Simulation summary

bcc Ru was studied in PBE, where its density of states within about 0.2 eV of the Fermi level equals 1.861 states/eV per atom and its mean Fermi velocity equals 3.870 10⁵ m/s.

Within LDA (VWN), CoZrH3 [Cmcm] (spins ferromagnetic) is found to have a density of states within about 0.2 eV of the Fermi level of 0.508 states/eV per atom.

NiPdPt$_{2}$Si$_{4}$ [No. 6] (under 2 GPa pressure) was studied in LDA, where its density of states within about 0.2 eV of the Fermi level equals 0.263 states/eV per atom.

Rh [Fm-3m] was studied in PBEsol, where its density of states within about 0.2 eV of the Fermi level equals 1.254 states/eV per atom, its mean Fermi velocity equals 6.267 10⁵ m/s, its shear modulus (Hill average) equals 175.3 GPa, its Young's modulus (Hill average) equals 439.8 GPa, its elastic constant C11 equals 474.0 GPa and its elastic constant C12 equals 210.9 GPa. When it is measured, the shear modulus is 153 GPa, the Young's modulus is 370 GPa, the C11 is 413 GPa (single crystal) and the C12 is 194 GPa (fcc, 300 K).

Within r²SCAN, GeNi$_{3}$PtSi$_{3}$ [No. 6] is found to have a density of states within about 0.2 eV of the Fermi level of 0.307 states/eV per atom.

Within MS2, Al$_{4}$CoNi$_{3}$ [No. 146] is found to have a density of states within about 0.2 eV of the Fermi level of 0.635 states/eV per atom.

Within PBEsol, Bi-IV [Cmce] (-0.8% biaxial strain in the (001) plane) is found to have a density of states within about 0.2 eV of the Fermi level of 0.563 states/eV per atom, an energy relative to the unstrained cell of 1.075 meV/atom and a mean in-plane stress, positive in tension of -0.582 GPa.

Within PBE, FeNi [Pm-3m] (on the lattice of FePd) is found to have a density of states within about 0.2 eV of the Fermi level of 1.840 states/eV per atom, a mean Fermi velocity of 2.385 10⁵ m/s, a spin polarisation near the Fermi level of -79.91 % and a largest spin moment on one atom of 3.059 μB. When unstrained FeNi (alloy, Fm-3m) is measured, the ordered moment is 2.6 μB (for Fe, neutron diffuse scattering).

Within PBEsol, Pt3NiGeSi3 [Pm] (+0.75% shear strain between [001] and [010]) is found to have a density of states within about 0.2 eV of the Fermi level of 0.281 states/eV per atom, an energy relative to the unstrained cell of 0.213 meV/atom and a shear stress of 0.620 GPa.

Within PBEsol, CuGaS2 [R-3m] (-3% biaxial strain in the (0001) plane) is found to have a density of states within about 0.2 eV of the Fermi level of 0.376 states/eV per atom, a mean Fermi velocity of 4.357 10⁵ m/s, an energy relative to the unstrained cell of 17.28 meV/atom and a mean in-plane stress, positive in tension of -6.128 GPa.

Zr2NO [R-3m] was studied in PBEsol, where its density of states within about 0.2 eV of the Fermi level equals 0.391 states/eV per atom and its mean Fermi velocity equals 7.248 10⁵ m/s.

Within PBEsol, Hf2TiSe6 [Immm] is found to have a density of states within about 0.2 eV of the Fermi level of 0.545 states/eV per atom, a spin polarisation near the Fermi level of 59.98 % and a largest spin moment on one atom of 0.477 μB.

Within rev-vdW-DF2, MoNbSe2Te2 [P3m1] is found to have a density of states within about 0.2 eV of the Fermi level of 0.581 states/eV per atom.

Within r²SCAN, NbRe$_{2}$Ta [No. 12] is found to have a density of states within about 0.2 eV of the Fermi level of 0.513 states/eV per atom and a mean Fermi velocity of 6.560 10⁵ m/s.

CGe$_{5}$Si$_{2}$ [No. 156] was studied in PBE, where its density of states within about 0.2 eV of the Fermi level equals 0.085 states/eV per atom.

A sheet of PtSeTe (-0.5% biaxial strain in its plane) was studied in PBE+D3(BJ), where its density of states within about 0.2 eV of the Fermi level equals 0.307 states/eV per atom, its energy relative to the unstrained cell equals 0.591 meV/atom and its mean in-plane stress, positive in tension equals -1.285 N/m.